First-principles data

Crystal & Symmetry & System & Theory & Result & observed \\
\hline
SbP3O9 & Cc & - & r2SCAN & highest linear electro-optical (Pockels) coefficient 6.23 pm/V; maximum electro-optic figure of merit n³r 28.1 pm/V; highest n³r normalized by the relative permittivity in the field direction 2.87 pm/V & - \\
BiCuS & P1 & at 300 K & r2SCAN & median mean free path of heat-carrying phonons 4.2 nm; κ-weighted median phonon speed 1.4 km s⁻¹; median relaxation time τ of the heat carriers 3.2 ps & - \\
lithium yttrium borohydride & P-42m & - & r2SCAN and r2SCAN+rVV10 & high-frequency dielectric constant ε_∞ 2.52; ionic part of the relative permittivity 1.51; refr. index 1.59; refractive index anisotropy (Δn) 0.073; normal-incidence reflectance below the band gap 0.052; electronic polarizability α_e 16.7 Å³ per formula unit & - \\
bismuth zirconate & P21 & - & r2SCAN & calculated min. direct gap 3.77 eV; calculated SOC-corrected band gap 3.18 eV & Bi2Zr2O7 (defect fluorite, Fm-3m): band gap 2.27 eV (powder, UV-Vis-NIR diffuse reflectance) \\